[GGA-PBE] LaYAl2O6 [R32], -1.5% biaxial strain in the (0001) plane: lowest q = 0 optical phonon frequency ν_opt (minus sign if imaginary) = -99.60 cm⁻¹, mean clamped-ion dielectric constant = 4.467, long-wavelength refractive index n∞ averaged over polarisation directions = 2.114, linear birefringence (e-ray index minus o-ray index) = -0.030
[GGA-PBEsol] YSc2GaN4 [Cm], at 8 GPa: unit cell dimension a = 10.35 angstrom, cell length b = 3.147 angstrom, c lattice constant = 5.574 angstrom, D_calc = 5.634 g/cm3, average nearest-neighbour interatomic distance = 2.148 angstrom, minimum distance from Sc to its nearest neighbors = 2.126 angstrom
[rev-vdW-DF2] ZrTaTe4 [P-3m1, trigonal], +1.5% strain along the [11-20] axis, no transverse cell relaxation: average nearest-neighbour interatomic distance = 2.852 angstrom, minimum distance from Zr to its nearest neighbors = 2.883 angstrom, longest Zr–X distance (X = first-shell neighbor) = 2.892 angstrom
[PET-OMat-S (machine-learned potential)] Si2CGe [I-42d, tetragonal]: lowest q = 0 optical phonon frequency ν_opt (minus sign if imaginary) = 148.1 cm⁻¹
[Stillinger-Weber (force field)] MoSe2, sheet, -2.4% uniaxial strain in its plane, at right angles to a shortest lattice vector (remark: without LO-TO splitting): top zone-centre optical mode = 403 cm⁻¹
[GGA-PBE] Ru2CoNiSi8 [P4mm, tetragonal], pressurized to 6 GPa: density of states within about 0.4 eV of the Fermi energy = 0.394 states/eV per atom
[HSE06@PBE] LuYAl2O6 [P4/mmm, tetragonal]: calculated band gap = 4.76 eV
[rigid-ion Morse (force field)] Al2O3 [R3m, rhombohedral], uniaxially strained by -2.4% along [0001]: volume = 8.7 Å³/atom; vs measured: unstrained Al2O3 (R-3c): volume 8.53 Å³/atom (diffraction)
[PET-OMAD-S (machine-learned potential)] Cu4BN2Cl [P4/mmm, tetragonal]: lowest q = 0 optical phonon frequency ν_opt (minus sign if imaginary) = 49.37 cm⁻¹
[MS2] CaHfRu4Ge4 [C2/m, monoclinic] (remark: doubtful: it includes the strain energy of another functional's geometry): ΔHf = -0.43 eV per atom
[SCAN] AgLiZnS2 [I-4m2, tetragonal]: calculated band gap = 1.09 eV
[GW (G₀W₀@PBE)] Mg2TiGeO6 [R3]: calculated smallest direct gap = 5.351 eV
[r2SCAN+D3(BJ)] Ga8Se5S3 [P3m1, trigonal], biaxially strained by +1% in the (0001) plane, cell otherwise fixed: E(ε) − E(0) = 1.991 meV atom⁻¹, direction-averaged in-plane stress σip (positive for tension) = 1.328 GPa
[SevenNet-l3i5 (machine-learned potential)] hcp Tc [P63/mmc, hexagonal]: volume = 14.6 Å³/atom; vs measured: volume 14.30 Å³/atom (diffraction)
[GFN1-xTB (tight binding)] SnSi3 [P-4m2, tetragonal]: volume = 24.1 Å³/atom
[GGA-PBE] VNiSi [F-43m, cubic], applied [001]–[110] shear of +1.12%: net magnetic moment μ = 0.31 μ_B/atom